compound & system & experiment & method & result \\
\hline
hexagonal Na$_{3}$Sb & +1.5% biaxial strain in the (0001) plane, other dimensions held & unstrained Na3Sb (α, P63/mmc): band gap 1.1 eV & DFT (r2SCAN) & theoretical smallest direct gap 0.927 eV \\
Bh CoPt & at 8 GPa & CoPt (P4/mmm) at ambient pressure: volume 13.34 Å³/atom (diffraction) & PET-OMat-S (machine-learned potential) & volume 13.0 Å³/atom \\